RuCoNi<sub>2</sub>Si<sub>8</sub> (P2/m) by DFT-PBE → shortest distance from Ni to its first shell of neighbours 2.350 Å, longest distance from Ni to its first shell of neighbours 2.392 Å
HfNbTi<sub>2</sub>Si<sub>4</sub> (Pmmm) by DFT-PBEsol → longest distance from Hf to its first shell of neighbours 2.915 Å
alpha-CsSnI<sub>3</sub>, +2.4% [111] uniaxial strain, lateral dimensions fixed by DFT-r2SCAN → uniaxial stress, positive in tension 0.550 GPa
Cs<sub>2</sub>Pb<sub>2</sub>Cl<sub>3</sub>Br<sub>3</sub> (P-4m2) by PBEsol+D3 (remark: doubtful: it includes the strain energy of another functional's geometry) → formation energy -1.75 eV per atom
Se (P3<sub>1</sub>21) by PBE+D3(BJ) → lattice constant a 4.060 Å, lattice constant c 5.136 Å, density 5.367 g/cm³, mean distance to the nearest neighbour 2.445 Å, shortest distance from Se to its first shell of neighbours 2.445 Å, longest distance from Se to its first shell of neighbours 2.445 Å [experiment: a = 4.35, c = 4.95 Å (286 K), density 4.81 g/cm³ (hexagonal chains, 298 K)]
WMo3 (P2/m) by DFT-PBE → volume 15.8 Å³ per atom
SrAl<sub>2</sub>ZrO<sub>6</sub> (R32) by vdW-DF-C09 (remark: doubtful) → hole mass (harmonic mean over directions) 1.944 m_e
GeBi<sub>2</sub>Se<sub>2</sub>Te<sub>2</sub> (I-4m2) by DFT-r2SCAN → volume 31.2 Å³ per atom
CoNi3Si8 (R-3m), -2% uniaxial strain along [100] by DFT (LDA) → volume 12.5 Å³ per atom
LaPrCr<sub>2</sub>O<sub>6</sub> (Pmc2<sub>1</sub>) by PBE+U → formation energy -3.16 eV per atom
ZrWC (P3m1), (11-20) in-plane biaxial strain of -1.5% by DFT-r2SCAN → density of states within about 0.2 eV of the Fermi level 0.351 states/eV per atom, mean Fermi velocity 2.351 10⁵ m/s, energy relative to the unstrained cell 9.767 meV/atom, mean in-plane stress, positive in tension -7.175 GPa
RuMnCl<sub>6</sub>, nanosheet by RPBE (remark: doubtful) → net magnetic moment 0.38 μB per atom
TaNb<sub>2</sub>WO<sub>8</sub> (P-1), -1% uniaxial deformation along [010] by DFT-PBEsol → volume 11.4 Å³ per atom
Co<sub>2</sub>ZrSi<sub>2</sub> (I4/mmm), (001) in-plane biaxial strain of +1% by DFT-r2SCAN → density of states within about 0.2 eV of the Fermi level 0.468 states/eV per atom
SrCaSn2O6 (Imm2), on the lattice of SrCaRu2O6 by DFT (LDA) → mean distance to the nearest neighbour 2.029 Å, mean distance from the Sn site to its 6 nearest neighbours 1.978 Å
cubic Co<sub>3</sub>O<sub>4</sub> by DFT-r2SCAN → largest spin moment on one atom 2.613 μB [experiment: ordered moment 3.26 μB (spinel, powder, for Co, 4.2 K, neutron diffraction)]
wurtzite CdTe (P6<sub>3</sub>mc) by DFT-r2SCAN → calculated band gap 1.20 eV [experiment: CdTe (wurtzite, P63mc): band gap 1.53 eV (nanostructure, micro-photoluminescence)]
TiCrP (P-62m), at 15 GPa by DFT-PBEsol → density of states within about 0.2 eV of the Fermi level 0.474 states/eV per atom
ZrTiSSe3 (P3m1), at 3 GPa by rev-vdW-DF2 → lattice constant a 3.561 Å, lattice constant c 11.48 Å, density 5.373 g/cm³, mean distance to the nearest neighbour 2.566 Å, mean distance from the Zr site to its 6 nearest neighbours 2.653 Å
Ni<sub>3</sub>CoAl<sub>6</sub> (P3m1), in the unit cell of Ru<sub>3</sub>CoAl<sub>6</sub> by AM05 → density of states within about 0.2 eV of the Fermi level 0.422 states/eV per atom
WMo2Ni2 (C2/m) by PET-OMat-S (machine-learned potential) → volume 13.9 Å³ per atom
BaSrH4 (P4/mmm) by DFT-PBEsol → lowest optical phonon at the zone centre (negative if imaginary) 92.46 cm⁻¹
Mn<sub>2</sub>RhCo (Fm-3m) by SevenNet-0 (machine-learned potential) → formation energy -0.10 eV per atom
MnP-type PtGe, (001) in-plane biaxial strain of +1.5% by DFT (LDA) → longest distance from Pt to its first shell of neighbours 2.975 Å, strain normal to the (001) plane -1.656 %